Computed values

Task: estimate the DD-RSH-CAM result for the strontium titanium nitride SrTiN2 (P4/nmm).
Answer: calculated lowest direct bandgap 2.196 eV
Experimentally, it has a band gap of 1.63 eV (polycrystal, optical absorption edge).

Task: estimate the PBE0 result for Cd3Mg3S5Se (P3m1).
Answer: calculated lowest direct bandgap 3.434 eV

Task: estimate the LDA (VWN) result for YFCl2 (P6_3/mmc).
Answer: calculated lowest direct bandgap 4.264 eV

Task: estimate the HSE result for MgBe2ZnS4 (P-42m) (+1% biaxial strain in the (001) plane).
Answer: calculated lowest direct bandgap 4.217 eV, E_strain 1.226 meV atom⁻¹ and avg. in-plane stress (+ = tension) 1.103 GPa

Task: estimate the GGA-PBEsol result for scheelite strontium tungstate (I4_1/a) (uniaxial [110] strain of +1.6%, laterally clamped).
Answer: calculated lowest direct bandgap 4.420 eV

Q: What does DD-r2SCANH give for LiAlSe2 (lithium aluminum selenide) (P-3m1)?
A: The calculated lowest direct bandgap is 3.793 eV.
As measured, LiAlSe2 (Pna21) has a band gap of 3.6 eV (powder, optical band gap).

Q: What does HSE give for the strontium tin oxide SrSn3O4 (P-62c) (in the unit cell of BaSn3O4)?
A: The calculated lowest direct bandgap is 2.648 eV.

Q: What does evGW0@PBEsol give for AuCs5O2Te (P4/mmm)?
A: The calculated lowest direct bandgap is 2.459 eV.

Task: estimate the SCAN result for AlGaAsSb (Pmm2).
Answer: calculated lowest direct bandgap 0.585 eV

Task: estimate the LC-ωPBE result for SnSi2Ge3 (Cm).
Answer: calculated lowest direct bandgap 5.892 eV

Q: What does HSE give for the scandium copper sulfide ScCuS2 (R-3m)?
A: The calculated lowest direct bandgap is 3.180 eV.
When ScCuS2 (P3m1) is measured, the smallest direct gap is 2.3 eV (optical absorption).

Task: estimate the QSGW result for 4H-silicon carbide (at 5 gigapascals).
Answer: calculated lowest direct bandgap 4.767 eV
In the lab, SiC (3C, F-43m) at ambient pressure shows a smallest direct gap of 5.8 eV (X5v-X1c critical point transition, assigned with band calculation, reflectivity).

Q: What does HSE12s give for the sodium indium telluride NaInTe2 (P-4m2)?
A: The calculated lowest direct bandgap is 1.474 eV.

Q: What does HSE give for Ga2Si2S3O3 (P1) (in the unit cell of Al2Si2S3O3)?
A: The calculated lowest direct bandgap is 3.196 eV.

Q: What does DD-RSH-CAM give for the magnesium cadmium fluoride MgCd2F6 (P-31m)?
A: The calculated lowest direct bandgap is 10.16 eV.

Task: estimate the SCAN result for pyrite-type GeN2 (Pa-3).
Answer: calculated lowest direct bandgap 3.225 eV

Task: estimate the r2SCANh result for Ca2Sr6N4Se (R3m) (under biaxial strain of +1.6% in the (0001) plane).
Answer: calculated lowest direct bandgap 0.957 eV

Q: What does HISS+SOC give for Cu2CdGeS4 (copper cadmium germanium sulfide) (I-42m)?
A: The calculated lowest direct bandgap is 2.111 eV.
Measurements on Cu2CdGeS4 (orthorhombic wurtzite-like, Pmn21) find a band gap of 2.05 eV (quoted from earlier experiment).

Task: estimate the GGA-PBEsol result for CdAg2SiSTe3 (Cm).
Answer: calculated lowest direct bandgap 0.388 eV

Task: estimate the HSE result for the potassium rhodium oxide KRhO2 (Fd-3m).
Answer: calculated lowest direct bandgap 3.307 eV

Task: estimate the r2SCAN+D4 result for rhombohedral Sb2Te3 (R-3m).
Answer: calculated lowest direct bandgap 0.330 eV

Task: estimate the HSE result for YNaSeTe (I2_12_12_1) (under biaxial strain of -0.8% in the (001) plane).
Answer: calculated lowest direct bandgap 3.267 eV

Q: What does LDA give for Sr2Ge (Fm-3m) (-1.5% uniaxial strain along [111], other dimensions held)?
A: The calculated lowest direct bandgap is 0.165 eV.

Task: estimate the PBEsol0 result for Sn2Ti2Te3SSe4 (P1) (applied [010]–[001] shear of +1.2%).
Answer: calculated lowest direct bandgap 1.758 eV